## InAl₃S₆ (Cm), (001)-plane biaxial strain: +2%
r²SCAN results
theoretical min. direct gap: 2.944 eV

## LuNaO₂ (R3m), at the lattice parameters of NaScO₂
B3PW91 results
theoretical min. direct gap: 6.412 eV

## K3Na6As2P (Immm), +3% biaxial strain in the (010) plane, other dimensions held
r2SCAN-L results
theoretical min. direct gap: 0.824 eV

## RbAu (Fm-3m), on the lattice of CsAu
vdW-DF-cx results
theoretical min. direct gap: 2.341 eV

## CdPb₄STe₄ (R3̄m), (0001)-plane biaxial strain: +0.8%
HSE results
theoretical min. direct gap: 1.064 eV
strain energy E_s: 0.863 meV/atom
average in-plane normal stress (+ tensile, − compressive): 0.544 GPa

## YLaNa₂Se₄ (P2/m)
HSE results
theoretical min. direct gap: 2.841 eV

## ZnHg₂MgCd₂S₆ (Cm), -3% biaxial strain parallel to (001), zero out-of-plane strain
MS1 results
theoretical min. direct gap: 1.316 eV

## AlIn₅P₄As₂ (P3m1), at the lattice parameters of Ga₅AlP₄As₂
SCAN results
theoretical min. direct gap: 0.529 eV

## In3Ga2P2Sb3 (C2)
HSE results
theoretical min. direct gap: 0.816 eV

## MgAl2S4 (R-3m)
vdW-DF3-opt2 results
theoretical min. direct gap: 2.028 eV
experiment: MgAl2S4 (Pnma): band gap = 4.14 eV (single crystal, 300 K, optical energy gap)

## chalcopyrite MgSiAs2 (I-42d), +1.8% shear strain between [001] and [100]
GGA-PBEsol results
theoretical min. direct gap: 1.044 eV
experiment: unstrained MgSiAs2 (I-42d): optical gap = 1.83 eV (at an unstated temperature)

## Au₂Cs₃Br (Immm), pressure: 4 GPa
LAK results
theoretical min. direct gap: 1.933 eV

## Al₃GaBAs₅ (R3m), (0001)-plane biaxial strain: -1.5%
HSE results
theoretical min. direct gap: 1.083 eV
strain energy E_s: 5.323 meV/atom
average in-plane normal stress (+ tensile, − compressive): -2.749 GPa

## lanthanum scandium oxide (P2₁/m)
GW (G0W0 from r2SCAN) results
theoretical min. direct gap: 5.415 eV
experiment: LaScO3 (Pnma): band gap = 6.0 eV (onset of optical conductivity)

## KFr₂SbH₂F₄ (I4/mmm)
r2SCAN+D4 results
theoretical min. direct gap: 2.469 eV

## SnHgCs₂Se₄ (I4̄)
DD-r2SCANH results
theoretical min. direct gap: 2.247 eV

## BiTeF (P3m1), uniaxially strained by +0.8% along [112̄0]
r2SCAN0 results
theoretical min. direct gap: 2.466 eV

## TaKAs₂ (I4̄2d), (001)-plane biaxial strain: +1.6%
DD-r2SCANH results
theoretical min. direct gap: 1.210 eV

## double perovskite NbLa₂LiO₆, (001)-plane biaxial strain: +1%
HISS results
theoretical min. direct gap: 5.907 eV

## Ti₂N₂O (I4/mmm), at the lattice parameters of Zr₂N₂O
HSE results
theoretical min. direct gap: 2.165 eV

## CaC₂N₂Se₂ (C2/c)
HSE results
theoretical min. direct gap: 4.158 eV

## BiHgOSe (C2)
r2SCAN0 results
theoretical min. direct gap: 3.012 eV

## HfSn2S6 (R-3), at 0.5 GPa
rVV10 results
theoretical min. direct gap: 0.668 eV

## SnHfGe₂O₈ (Cm)
HSE03 results
theoretical min. direct gap: 4.475 eV
isotropic shear modulus μ (Hill approximation): 70.08 GPa
Young's modulus (Voigt–Reuss–Hill average): 187.4 GPa
Poisson's ratio (Hill): 0.337
v_L (polycrystal): 6.590 km/s
shear sound speed (polycrystalline): 3.269 km/s